## AlBP2 (P-4m2, #115), (110)-plane biaxial strain: -0.75%
PBE0@PBE results
calculated min. direct gap: 2.008 eV

## rhombohedral germanium telluride
PET-OMAD-S (machine-learned potential) results
orientation-averaged phonon thermal conductivity at 300 K: 5.966 W/mK
in-plane (⊥ c) lattice thermal conductivity at 300 K: 6.097 W/mK
c-axis phonon thermal conductivity κph at T = 300 K: 5.703 W/mK
average κL at 300 K (isotopically pure): 6.130 W/mK
experimental value: thermal conductivity = 5.9 W/(m K), thermal conductivity = 3.37 W/(m K) (rhombohedral, polycrystal, 7.8e+20 carriers per cm³, 298 K, lattice part), thermal conductivity = 8 W/(m K) (rhombohedral, 300 K, total, p-type with high carrier concentration)

## ScAlN2 (P-4m2, #115), (001)-plane biaxial strain: -1%
DFT (PBEsol) results
transverse acoustic velocity vT in polycrystalline form: 4.030 km/s
elastic Debye temperature θD: 586.8 K

## Zn3Ga2 (R-3m), on the lattice of Li3Ga2
optB86b-vdW results
density of states within about 0.2 eV of the Fermi energy: 0.305 states/eV per atom

## alpha-lithium oxide
SCAN results
calculated VBM–CBM gap: 5.68 eV
experimental value: band gap = 8.0 eV

## hcp Sc (P63/mmc)
r2SCAN meta-GGA results
direction-averaged ρλ: 9.093 10⁻¹⁶ Ω m²
ρλ perpendicular to the c-axis: 15.06 10⁻¹⁶ Ω m²
c-axis resistivity scaling figure of merit (ρ0λ): 5.072 10⁻¹⁶ Ω m²
polycrystalline Poisson's ratio ν (Hill average): 0.283
longitudinal wave speed cL in a polycrystal: 5.551 km/s
transverse acoustic velocity vT in polycrystalline form: 3.053 km/s
experimental value: Poisson's ratio = 0.279 (α), longitudinal speed of sound = 5.57 km/s, transverse speed of sound = 3.07 km/s

## α-Sn (Fd-3m)
DFT (PBEsol) results
mean atomic volume: 34.9 Å³ per atom
experimental value: volume = 34.19 Å³/atom (diffraction)

## AlWCAs (P3m1, #156)
PET-OMAD-S (machine-learned potential) results
lowest zone-centre optic mode frequency (negative when imaginary): 82.87 cm^-1

## GaAl3N4 (P-4m2, #115), +2% [001] uniaxial strain
DFT (PBEsol) results
transverse acoustic velocity vT in polycrystalline form: 5.366 km/s
elastic Debye temperature θD: 803.5 K

## TlYS2 (R-3m)
DFT (PBEsol) results
single-crystal elastic constant C13: 34.11 GPa
single-crystal elastic constant C33: 90.67 GPa
single-crystal elastic constant C44: 31.34 GPa
polycrystalline Poisson's ratio ν (Hill average): 0.261
longitudinal wave speed cL in a polycrystal: 3.917 km/s
transverse acoustic velocity vT in polycrystalline form: 2.229 km/s

## zinc-blende indium phosphide (F-43m, #216)
CHGNet 0.3.0 (machine-learned potential) results
mean atomic volume: 26.4 Å³ per atom
experimental value: volume = 25.03 Å³/atom (diffraction)

## CaPb3 (Pm-3m, #221)
DFT (PBEsol) results
remark: doubtful
density of states within about 0.4 eV of the Fermi energy: 0.480 states/eV per atom

## HfNiGe (F-43m), -1.2% biaxial strain in the (001) plane
DFT (PBE) results
mean atomic volume: 16.5 Å³ per atom

## HfSiC2 (P3m1, #156)
DFT (PBEsol) results
single-crystal elastic constant C13: 133.3 GPa
single-crystal elastic constant C33: 237.8 GPa
single-crystal elastic constant C44: 45.25 GPa
polycrystalline Poisson's ratio ν (Hill average): 0.338
longitudinal wave speed cL in a polycrystal: 5.886 km/s
transverse acoustic velocity vT in polycrystalline form: 2.910 km/s

## BeZnSeTe (R3m, #160), (0001)-plane biaxial strain: -3%
DFT-LDA results
energy relative to the unstrained structure: 18.81 meV/atom
half-trace of the in-plane stress tensor (compression negative): -4.871 GPa

## hcp hafnium (P6_3/mmc, #194)
r2SCAN meta-GGA results
remark: without LO-TO splitting
maximum zone-center phonon frequency (no LO-TO splitting): 94 cm^-1

## Ta3W3Al2 (R32, #155)
r2SCAN meta-GGA results
single-crystal elastic constant C33: 341.2 GPa
single-crystal elastic constant C44: 108.0 GPa
polycrystalline Poisson's ratio ν (Hill average): 0.314
longitudinal wave speed cL in a polycrystal: 4.855 km/s
transverse acoustic velocity vT in polycrystalline form: 2.527 km/s
elastic Debye temperature θD: 332.1 K

## zinc-blende cadmium telluride
optB88-vdW results
mean atomic volume: 36.8 Å³ per atom
experimental value: volume = 34.01 Å³/atom (diffraction)

## InGaSbP3 (P3m1, #156), same cell size and shape as InGaAlP3
r2SCAN meta-GGA results
density of states within about 0.2 eV of the Fermi energy: 0.502 states/eV per atom

## BaPbW2O8 (I-4, #82)
DFT (PBEsol) results
εs: 20.7

## cubic cesium cadmium bromide
HSE06@PBE results
calculated min. direct gap: 2.209 eV
experimental value: CsCdBr3 (P63/mmc): optical gap = 4.1 eV (experimental value quoted from earlier work)

## TiNbC2 (P4/mmm)
DFT (PBEsol) results
elastic Debye temperature θD: 859.4 K

## zinc-blende BeS (F-43m), +1% uniaxial strain along [110], other dimensions held
DFT (PBEsol) results
mean distance to the closest neighbouring atom: 2.097 Å
minimum distance from Be to its nearest neighbors: 2.097 Å
longest Be bond length in the first coordination shell: 2.105 Å

## Li2CP2 (I4/mmm, #139)
DFT (PBEsol) results
crystal density: 1.240 g/cm^3
mean distance to the closest neighbouring atom: 2.017 Å
cell parameter a: 4.867 Å
c-axis lattice parameter: 9.928 Å
average first-shell bond length around the P site: 1.646 Å

## Ga3P2As (P3m1)
vdW-DF2 results
mean atomic volume: 23.8 Å³ per atom

## RuMoCSi (P3m1, #156)
MACE-MPA-0 (machine-learned potential) results
VRH shear modulus G: 84.50 GPa
E_Hill: 224.1 GPa
single-crystal elastic constant C11: 342.5 GPa
single-crystal elastic constant C12: 149.5 GPa
single-crystal elastic constant C13: 146.6 GPa
single-crystal elastic constant C33: 359.3 GPa

## NbZrN2 (P-6m2, #187)
DFT (PBEsol) results
mean atomic volume: 11.0 Å³ per atom

## MgZn3Te4 (P-43m)
r2SCAN+D3(BJ) results
remark: doubtful: it includes the strain energy of another functional's geometry
formation energy from the elements: -0.64 eV atom⁻¹

## YGa2 (P6/mmm, #191), (11-20)-plane biaxial strain: -0.75%
DFT (PBEsol) results
remark: without LO-TO splitting
maximum zone-center phonon frequency (no LO-TO splitting): 280 cm^-1

## CsNa3Cl4 (Pm-3m)
DFT (PBEsol) results
bulk elastic modulus: 20 GPa

## CoPtNiAl3 (P4mm)
DFT (PBE) results
remark: doubtful: it includes the strain energy of another functional's geometry
formation energy from the elements: -0.69 eV atom⁻¹

## CdZnS2 (P-4m2, #115), (001)-plane biaxial strain: -1.2%
RPBE results
energy relative to the unstrained structure: 1.446 meV/atom
half-trace of the in-plane stress tensor (compression negative): -0.780 GPa